## MnSTe (space group P-6m2)
rev-vdW-DF2 results
remark: not the ground state; doubtful: it relaxed to a cell whose proportions differ from the given one's by over 8%
mean atomic volume: 19.3 Å³ per atom

## W3Ta2NbAl2 (space group #6)
HSE06 hybrid DFT results
mean atomic volume: 16.2 Å³ per atom

## GdAuCu4 (space group #216)
DFT (PBEsol) results
mean atomic volume: 14.5 Å³ per atom

## CI3F3Si (space group C2/m), at 4.5 GPa
r²SCAN+D3(BJ) results
mean atomic volume: 22.3 Å³ per atom

## Ag5Cu2Au (space group #6)
MACE-MPA-0 (machine-learned potential) results
mean atomic volume: 16.6 Å³ per atom

## Re2Co2Pd2GaAl (space group #115)
HSE03 results
mean atomic volume: 13.9 Å³ per atom

## C14H12O8S4 (space group #2), -1% uniaxial strain along [001]
r²SCAN+D3(BJ) results
mean atomic volume: 11.0 Å³ per atom
observed: unstrained C14H12O8S4 (P-1): volume 11.43 Å³/atom (100 K, diffraction)

## TiAu4 (space group I4/m), +2% biaxial strain in the (001) plane
r2SCAN meta-GGA results
mean atomic volume: 17.1 Å³ per atom

## LaTiTaO6 (space group #163)
HSE06 hybrid DFT results
mean atomic volume: 13.5 Å³ per atom

## Pd3TeSSe4 (space group P3m1), +0.5% biaxial strain in the (0001) plane
rev-vdW-DF2 results
mean atomic volume: 20.2 Å³ per atom

## In7GaN5As3 (space group P3m1)
SOGGA results
mean atomic volume: 18.8 Å³ per atom

## corundum-type Mg4Ta2O9 (space group #165), +2% biaxial strain in the (11-20) plane
SevenNet-0 (machine-learned potential) results
mean atomic volume: 11.4 Å³ per atom
observed: unstrained Mg4Ta2O9 (P-3c1): volume 10.82 Å³/atom (diffraction)

## Cr3W2 (space group #12)
DFT (PBEsol) results
mean atomic volume: 13.1 Å³ per atom

## C2As2O6S2 (space group C2/c), at 6 GPa
r²SCAN+D4+SOC results
mean atomic volume: 13.1 Å³ per atom

## PtCo3Al4 (space group P4/mmm), +1.5% uniaxial strain along [110]
DFT (PBEsol) results
mean atomic volume: 12.1 Å³ per atom

## Pd5Ge (space group #67)
r2SCAN meta-GGA results
mean atomic volume: 14.8 Å³ per atom

## Lu2CuN3 (space group #71)
r2SCAN meta-GGA results
mean atomic volume: 11.8 Å³ per atom

## UCr4C4 (space group #87)
r2SCAN meta-GGA results
mean atomic volume: 10.5 Å³ per atom

## CeMnFeGe2 (space group #119)
DFT (PBEsol) results
mean atomic volume: 16.3 Å³ per atom

## C6H28N6S6Ge2 (space group #2)
MACE-MPA-0 (machine-learned potential) results
mean atomic volume: 11.5 Å³ per atom

## BaPbRuGe2 (space group I4mm)
r2SCAN meta-GGA results
mean atomic volume: 23.9 Å³ per atom

## Ba3Ga2Ge2 (space group #71), +2.4% biaxial strain in the (001) plane
DFT (PBEsol) results
mean atomic volume: 31.3 Å³ per atom

## NbNO2F6 (space group #12), at 1 GPa
r²SCAN+D3(BJ) results
mean atomic volume: 12.6 Å³ per atom

## Co3Pt2Pd5 (space group #123)
PET-OMat-S (machine-learned potential) results
mean atomic volume: 14.1 Å³ per atom